At the GGA-PBEsol level, PuGe3 (space group Pm-3m) (remark: not the ground state) shows a volume of 18.3 Å³/atom.

At the GGA-PBEsol level, SnNi8Ca3 (space group R3m) (under an applied pressure of 5 GPa) shows a volume of 13.8 Å³/atom.

According to SevenNet-0 (machine-learned potential), Hf4C3O (space group R-3m) has a volume of 12.4 Å³/atom.

At the GGA-PBEsol level, CoPt6Si7 (space group P4/mmm) shows a volume of 13.6 Å³/atom.

At the HSE level, Li2HSbS4 (space group P1) shows a volume of 21.7 Å³/atom.

According to r²SCAN+D3(BJ)+SOC, S2As2O9 (space group P21/c) has a volume of 13.8 Å³/atom. Measurements on it find a volume of 14.13 Å³/atom (diffraction).

According to PET-OMat-S (machine-learned potential), Al2NiCuRh2 (space group Cmcm) has a volume of 15.6 Å³/atom.

According to DFT-LDA, LiC2O2 (space group C2/m) has a volume of 10.4 Å³/atom.